Computed values

scheelite-type calcium molybdate (I41/a), potassium on the calcium site, 1 in 4 by DFT-HSE06 → calculated widest gap near the Fermi level 4.097 eV, calculated gap between filled and empty levels 0.518 eV, net spin moment of the cell 1 μB, largest spin moment on one atom 0.230 μB; vs expt.: undoped CaMoO4 (tetragonal scheelite, I41/a): band gap 3.79 eV (powder, UV-vis diffuse reflectance)
RbVN2 (Fd-3m) by r2SCAN0 → calculated widest gap near the Fermi level 2.172 eV, calculated gap between filled and empty levels 2.172 eV
ordered GaSe0.375S0.625 (P1), neutral gallium monovacancy (site 2 of 8), 32-atom cell by r2SCANh (remark: doubtful) → calculated widest gap near the Fermi level 1.112 eV, net spin moment of the cell 0.500 μB, largest spin moment on one atom 0.111 μB
monoclinic wolframite scandium niobate, rhenium on the niobium site, 25% Re by DFT-HSE06 → calculated widest gap near the Fermi level 2.057 eV, calculated gap between filled and empty levels 1.741 eV, net spin moment of the cell 2 μB; vs expt.: undoped ScNbO4 (monoclinic wolframite-type, P2/c): band gap 4.8 eV (powder, UV-vis diffuse reflectance)
Ga3Al4N7 (R3m) by DFT-HSE06 → calculated widest gap near the Fermi level 4.158 eV, calculated gap between filled and empty levels 4.158 eV
durangite (NaAlAsO4F), neutral fluorine monovacancy, 32-atom cell by DFT-PBEsol → calculated widest gap near the Fermi level 2.659 eV, calculated gap between filled and empty levels 0.000 eV
In2Al5P2As5 (Cm), neutral arsenic monovacancy (site 4 of 5), 42-atom cell by DFT (LDA) (remark: doubtful) → calculated widest gap near the Fermi level 0.422 eV
Pb3Cd3S5Se (P1) by DD-RSH-CAM → calculated widest gap near the Fermi level 1.621 eV, calculated gap between filled and empty levels 1.621 eV
Zn3SeTe2 (Pmm2), Bi substituting for Te (site 2 of 3), 1 in 8 by r2SCANh → calculated widest gap near the Fermi level 0.638 eV, calculated gap between filled and empty levels 0.000 eV
NaYP2O7 (P21), Zn substituting for Na, 1 in 4 by DFT-HSE06 → calculated widest gap near the Fermi level 3.365 eV, calculated gap between filled and empty levels 1.841 eV, net spin moment of the cell 1 μB, largest spin moment on one atom 0.318 μB
Rb12Zn6PTe11 (P1) by TPSSh → calculated widest gap near the Fermi level 1.539 eV, calculated gap between filled and empty levels 1.206 eV, largest spin moment on one atom 0.336 μB
ordered W0.5Mo0.5S1.5Te0.5 (R3m) by DD-RSH-CAM → calculated widest gap near the Fermi level 0.811 eV, calculated gap between filled and empty levels 0.811 eV
ordered ZnS0.5Se0.5 (Pm) by DFT-PBEsol → calculated widest gap near the Fermi level 1.482 eV, calculated gap between filled and empty levels 1.482 eV
ordered Hf0.75Zr0.25SSe (P2/m) by r2SCAN0 → calculated widest gap near the Fermi level 2.099 eV, calculated gap between filled and empty levels 2.099 eV
clinopyroxene magnesium metagermanate, boron on the germanium site, 1 in 8 by RS-DDH → calculated widest gap near the Fermi level 3.962 eV, calculated gap between filled and empty levels 3.962 eV, net spin moment of the cell 1 μB, largest spin moment on one atom 0.731 μB; vs expt.: undoped MgGeO3 (Pbca): optical gap 5.68 eV (polycrystal, 295 K, diffuse reflectance)
lead titanium oxide (P21/m), antimony on the lead site, 1 in 6 by DD-RSH-CAM (remark: doubtful) → calculated widest gap near the Fermi level 2.795 eV